Simulation summary

1. GaAs₂ (space group Pa3̄, cubic): DFT-r2SCAN bulk modulus 70 GPa
2. Sn₂Pb₃SeTe₄ (space group I4mm, tetragonal), +2.4% uniaxial strain along [100], other dimensions held: r²SCAN+rVV10 energy relative to the unstrained cell 4.607 meV/atom, uniaxial stress, positive in tension 1.855 GPa
3. SnCuPd₂ (space group I4/mmm, tetragonal): DFT-r2SCAN density of states within about 0.2 eV of the Fermi level 0.431 states/eV per atom, mean Fermi velocity 7.326 10⁵ m/s
4. AuCo₃Ca₂ (space group R3̄m, rhombohedral), -1% biaxial strain in the (10-10) plane: DFT-PBEsol calculated band gap 0.0 eV
5. Zr2MoPd (space group P4/mmm): DFT-r2SCAN resistivity times mean free path, ρλ (in the basal plane) 12.42 10⁻¹⁶ Ω m², resistivity times mean free path, ρλ (along c) 16.51 10⁻¹⁶ Ω m²
6. ZrHf₃CN₃ (space group Pm3̄m, cubic): DFT (LDA) formation energy -2.0 eV per atom
7. HfHgO₃ (space group R3̄c, rhombohedral): DFT-PBEsol formation energy -2.2 eV per atom
8. WGaScO₆ (space group P3̄1c, trigonal): DFT-PBEsol volume 11 Å³ per atom
9. Cr₂FeS₄ (space group C2/m, monoclinic): HSE03 density of states within about 0.2 eV of the Fermi level 0.284 states/eV per atom
10. PdPt₃ (space group I4/mmm, tetragonal), +1.5% biaxial strain in the (001) plane: DFT-PBEsol volume 15 Å³ per atom
11. ZrTeS₄ (space group P2/m, monoclinic), +3.6% shear strain between [100] and [010]: rVV10 lowest optical phonon at the zone centre (negative if imaginary) 39.38 cm⁻¹
12. L21 InCu₂Sc, -2% biaxial strain in the (001) plane: WC density of states within about 0.2 eV of the Fermi level 0.372 states/eV per atom, mean Fermi velocity 5.841 10⁵ m/s
13. Ta2Pb (space group I4/mmm): TM volume 20 Å³ per atom
14. Ge5SnS5Te (space group P3m1): r²SCAN+rVV10 (remark: doubtful: it relaxed to a cell whose proportions differ from the given one's by over 8%) volume 24 Å³ per atom
15. Si3Ge7 (space group R3m), +2% biaxial strain in the (0001) plane, other dimensions held: DFT-r2SCAN (remark: without LO-TO splitting) highest zone-center phonon frequency 450 cm⁻¹
16. OsNbLiGe (space group F4̄3m, cubic): DFT-PBEsol shear modulus (Hill average) 86.96 GPa, Young's modulus (Hill average) 227.2 GPa, elastic constant C11 262.2 GPa, elastic constant C12 162.5 GPa, elastic constant C44 126.2 GPa
17. D019 Rh₃Mo: DFT-PBEsol (remark: without LO-TO splitting) highest zone-center phonon frequency 244 cm⁻¹
18. HfGe₂ (space group Fddd, orthorhombic), on the lattice of TiGe2: DFT-HSE06 (remark: without LO-TO splitting) highest zone-center phonon frequency 302 cm⁻¹
19. Pt, +3% uniaxial strain along [111]: r²SCAN+rVV10 volume 15 Å³ per atom [measured: unstrained Pt (Fm-3m): volume 15.09 Å³/atom (diffraction)]
20. CdI2-type ZrTe₂, +2% uniaxial strain along [11-20]: DFT-r2SCAN density of states within about 0.2 eV of the Fermi level 0.200 states/eV per atom, mean Fermi velocity 3.726 10⁵ m/s
21. ZnPt₂ScBa (space group I4̄m2, tetragonal): DFT-PBEsol volume 22 Å³ per atom
22. W₂InScO₈ (space group P3̄m1, trigonal), at 2 GPa: DFT-PBEsol static dielectric constant 14
23. InSiS₃ (space group P3̄1m, trigonal), -1% biaxial strain in the (0001) plane: vdW-DF3-opt2 (remark: without LO-TO splitting) highest zone-center phonon frequency 567 cm⁻¹
24. SO2 (space group Aea2), at 1 GPa: DFT (LDA) lowest optical phonon at the zone centre (negative if imaginary) 79.34 cm⁻¹